Computed values

## tetragonal MnO₄Rb₃ [I4̄2m, no. 121]
PBEsol+SOC results
magnetization M: 0.25 μB/atom

## trigonal Bi₂ClISe₂ [P3m1, no. 156]
PET-MAD-S 1.6+D3(BJ) (machine-learned potential) results
E_form: -0.71 eV/atom

## tetragonal Ag₂Au₄Y [I4/mmm, no. 139]
DFT-LDA results
volume per atom: 18.2 Å^3/atom

## zinc-blende GaN, -0.8% uniaxial strain along [110]
GW (G0W0@PBEsol) results
calculated smallest valence-to-conduction band gap at the same k-point: 2.899 eV
observed: unstrained GaN (β, F-43m): band gap 3.23 eV (300 K, direct)

## rhombohedral Ag₂AuNi₃Pd₃Sn₆ [R3, no. 146], -2% biaxial strain in the (10-10) plane
r2SCAN meta-GGA results
calculated electronic band gap: 0.00 eV

## tetragonal C₂WZr₂ [P4/mbm, no. 127]
HSE06 hybrid DFT results
calculated electronic band gap: 0.00 eV

## orthorhombic HfRuTa₆ [Fmmm, no. 69]
r2SCAN meta-GGA results
volume per atom: 17.7 Å^3/atom

## orthorhombic Cu₂Se₂TeTi [Imm2, no. 44], -1.5% biaxial strain in the (001) plane
HSE06 hybrid DFT results
calculated electronic band gap: 1.22 eV

## tetragonal N₅Ti₄ [I4/m, no. 87]
r2SCAN meta-GGA results
DOS near E_F (about ±0.2 eV): 0.230 states/eV per atom

## trigonal Co₇NiPt₂ [P3m1, no. 156], at 20 GPa
DFT (PBEsol) results
DOS near E_F (about ±0.2 eV): 0.775 states/eV per atom
spin polarization near E_F: -55.48 %
largest atomic spin magnetic moment: 1.700 Bohr magnetons

## S₂W, two-dimensional crystal, -0.5% biaxial strain in its plane
DFT (PBEsol) results
conduction band minimum below the vacuum level: 3.73 eV

## Pt2PdCo3 [P3m1]
DFT (PBEsol) results
magnetization M: 1.05 μB/atom

## monoclinic AgP₂S₆V [P2/c, no. 13]
r2SCAN+D3(BJ) results
magnetization M: 0.20 μB/atom

## orthorhombic AuCu₂In₂Ni₃ [Amm2, no. 38]
MACE-MPA-0 (machine-learned potential) results
volume per atom: 14.6 Å^3/atom

## orthorhombic Se₈TaW₃ [Imm2, no. 44]
r2SCAN+D3(BJ) results
volume per atom: 20.9 Å^3/atom

## tetragonal Ge₃Pb [P4̄m2, no. 115], +1% biaxial strain in the (110) plane, other dimensions held
HSE06 hybrid DFT results
calculated electronic band gap: 0.00 eV

## Nb2O5 [C2/m]
rSCAN results
remark: doubtful: a label or description may not fit the structure that was computed
electron effective mass: 0.75 m0
observed: Nb2O5 (phase not stated): electron mass 3 m_e (density-of-states)

## orthorhombic AlMg₂Zn [Amm2, no. 38]
r2SCAN meta-GGA results
E_form: -0.03 eV/atom

## PbZn4S5 [I-4m2]
MS0 results
calculated smallest valence-to-conduction band gap at the same k-point: 2.005 eV

## monoclinic AuCl₃ [P2₁/c, no. 14], -1.5% uniaxial strain along [100]
PET-MAD-S 1.6+D3(BJ) (machine-learned potential) results
volume per atom: 25.3 Å^3/atom
observed: unstrained AuCl3 (P21/c): volume 26.81 Å³/atom (diffraction)

## hexagonal AlYZn₂ [P6₃/mmc, no. 194], on the lattice of YPd2Al
MS-PBEl results
DOS near E_F (about ±0.2 eV): 0.218 states/eV per atom

## Cr3IrN [Pm-3m]
vdW-DF-C09 results
magnetization M: 0.00 μB/atom

## cubic Br₂Pd [Pa3̄, no. 205]
DFT (PBEsol) results
Poisson's ratio ν_H in the Hill approximation: 0.423
speed of sound (longitudinal, polycrystalline): 3.690 km/s
v_t (polycrystal): 1.345 km/s
Debye temperature from elastic constants: 163.1 K

## tetragonal FeNi₃Pt₄ [P4/mmm, no. 123]
optB88-vdW results
remark: doubtful: it includes the strain energy of another functional's geometry
E_form: -0.12 eV/atom